Compound, Symmetry, Method, Remark, Volume per atom [Å³ per atom], lab value
Ho₂Fe₆BC₃, P6̄m2, PET-OMat-S (machine-learned potential), -, 10.4, -
Nb5VIrAu, Pmm2, PET-OMat-S (machine-learned potential), -, 17.1, -
CoGa₂, P4/mmm, DFT (PBEsol), -, 14.7, -
Fe₅Pd₇, C2/m, DFT (PBEsol), -, 13.5, -
ordered Mg₀.₅Cd₀.₅Te, Cm, MACE-MPA-0+D3(BJ) (machine-learned potential), -, 34.1, -
AgZn₂AlO₄, Fmm2, DFT (PBEsol), doubtful: it relaxed to a cell whose proportions differ from the given one's by over 8%, 12.1, -
A-type Y₂O₃, -, SevenNet-l3i5 (machine-learned potential), -, 13.9, Y2O3 (Ia-3): volume 14.81 Å³/atom (diffraction)
Al₄PAs₂Sb, I4̄2m, MACE-MPA-0 (machine-learned potential), -, 23.9, -
τ-MnAl, -, hybrid DFT (HSE06), doubtful, 15.2, -
PbRuO₃, P2₁/m, SevenNet-0+D3(BJ) (machine-learned potential), doubtful: it relaxed to a cell whose proportions differ from the given one's by over 8%, 13.3, -
PbGe₃Se₄, Pm, rVV10, -, 27.4, -
TiP₂S₆, R3, rVV10, -, 22.5, TiP2S6 (Fdd2): volume 24.13 Å³/atom (diffraction)